[LAK] MgBi2O4 [C2/m], at a pressure of 3 GPa: mean electron mass = 0.67 electron masses
[r2SCAN+D3(BJ)] BiNS2Cl6 [Immm]: mean electron mass = 0.42 electron masses
[HSE06+D3(BJ)] C18H8N4O2 [C2/m], at 2 GPa (remark: doubtful): mean electron mass = 1.24 electron masses
[mBJ] InGaZnO4 [R3m], biaxial ε∥ = +1.5%, (10-10) plane: mean electron mass = 0.32 electron masses [experiment: unstrained InGaZnO4 (R-3m): electron mass 0.2 m_e (Seebeck coefficient against carrier density)]
[hybrid DFT (HSE06)] NaBiAg2Cl6 [R3], at a pressure of 6 GPa: mean electron mass = 1.00 electron masses
[rVV10] SnPbCd2Br4I4 [P-1], biaxial ε∥ = +2.25%, (100) plane: mean electron mass = 0.33 electron masses
[DFT (r2SCAN)] Mg3NiO4 [Cmmm] (remark: doubtful): mean electron mass = 1.85 electron masses
[DFT-PBEsol] langasite-type La3Ga5SnO14, biaxial ε∥ = -1%, (0001) plane: mean electron mass = 0.40 electron masses
[DFT-PBEsol] Bi2S3 [Pccn]: mean electron mass = 0.63 electron masses [experiment: Bi2S3 (Pnma): electron mass 0.76 m_e (polycrystal, 3.4e+19 carriers per cm³, 295 K)]
[r2SCAN+rVV10] MgCN2 [R-3m], uniaxial strain ∥ [0001]: -3%: mean electron mass = 0.97 electron masses
[WC] K2PdHg2Cl8 [C2/m] (remark: doubtful: it relaxed to a cell whose proportions differ from the given one's by over 8%): mean electron mass = 2.10 electron masses
[rev-vdW-DF2] SbF5 [I4/m]: mean electron mass = 0.83 electron masses